Calculated properties

Compound	Space group	Theory	Result	measured
cubic perovskite MnKF3	Pm-3m, cubic	HSE	calculated direct band gap 5.20 eV; volumetric mass density 3.36 g/cm³; ΔE vs. competing phases -17 meV per atom	density = 3.42 g/cm³ (perovskite)
NaFeF4 (sodium iron fluoride)	P-1, triclinic	GGA-PBE	cell volume per atom 14 Å^3/atom	NaFeF4 (P21/c): volume = 12.99 Å³/atom (diffraction)
ThV2O7 (thorium vanadium oxide)	R-3m, rhombohedral	r2SCAN+U, harmonic	lowest optical phonon frequency at Γ from r2SCAN+U (negative if imaginary) 20 1/cm; highest zone-centre mode frequency from r²SCAN+U, neglecting LO–TO splitting 986 1/cm; min ωph(q) over cell-doubling q (r2SCAN+U, < 0 if imaginary) -5 1/cm; upper limit of the r²SCAN+U phonon spectrum 1011 1/cm	-
intermetallic Li3PrBi2	P-3m1, trigonal	r²SCAN	cell volume per atom 24 Å^3/atom	volume = 23.38 Å³/atom (200 K, diffraction)
FeOCl	I4/m, tetragonal	r2SCAN+rVV10	maximum atomic magnetic moment μ_max 3.61 μ_B; volume magnetization μ0M 0.00 T; energy by which FM order is favored over the best competing order -292.9 meV per magnetic atom	-
Cs2S2 (cesium sulfide)	Immm, orthorhombic	r2SCAN+rVV10	volumetric mass density 3.30 g/cm³; ΔE vs. competing phases 12 meV per atom; cohesive energy 3.08 eV per atom	density = 3.83 g/cm³
LuSBr	P4/nmm	HSE	calculated band gap 0.9 eV	-
Zr2HfSe4S2	P-3m1, trigonal	HSE	calculated band gap 0.9 eV	-
BaPdB2O5	C2	r²SCAN	calculated direct band gap 2.24 eV	-
KVSb (potassium vanadium antimonide)	P4/nmm, tetragonal	r²SCAN	volumetric mass density 3.96 g/cm³; ΔE vs. competing phases 76 meV per atom; cohesive energy 3.06 eV per atom; DOS(EF) 0.31 per eV per atom	-
WSeBr4	P-1, triclinic	r2SCAN+rVV10	cell volume per atom 29 Å^3/atom	-
BaHgO2 (barium mercury oxide)	R-3m, rhombohedral	r²SCAN	compression modulus 52 GPa	-
intermetallic LuRhSn	P-62m, hexagonal	GGA-PBE	cell volume per atom 20 Å^3/atom	-
Dy3Cu4Ge4 (dysprosium copper germanide)	Immm, orthorhombic	GGA-PBE	cell volume per atom 18 Å^3/atom	volume = 17.48 Å³/atom (diffraction)
LiHoF4 (lithium holmium fluoride)	I41/a, tetragonal	r2SCAN+rVV10	shear modulus 35 GPa; modulus of elasticity in tension 93 GPa	-
CrZrF6	I4/mmm	r²SCAN	formation enthalpy -3.5 eV per atom	-
intermetallic TiMn4ZnGa2	I41/amd, tetragonal	r²SCAN	cell volume per atom 14 Å^3/atom	-
Li2EuTa2O7 (lithium europium tantalum oxide)	I4/mmm, tetragonal	r²SCAN	formation enthalpy -3.0 eV per atom	-
Li2S2O6	R-3, rhombohedral	r²SCAN	calculated direct band gap 5.96 eV	-
LiMg6GaO8 (lithium magnesium gallium oxide)	Fm-3m, cubic	HSE	calculated band gap 6.3 eV	-
NaTlS2	Pna21	r²SCAN	cell volume per atom 28 Å^3/atom	-
TlPbI3 (thallium lead iodide)	Cmcm, orthorhombic	HSE	calculated direct band gap 2.86 eV	optical gap = 2.17 eV (at an unstated temperature, by optical absorption, on a single crystal)
RbAlH2 (rubidium aluminum hydride)	Pnma, orthorhombic	r²SCAN	volumetric mass density 2.23 g/cm³; ΔE vs. competing phases 1 meV per atom; cohesive energy 2.50 eV per atom	-
intermetallic Gd2Ru3Ir	P63/mmc, hexagonal	r²SCAN	compression modulus 169 GPa	-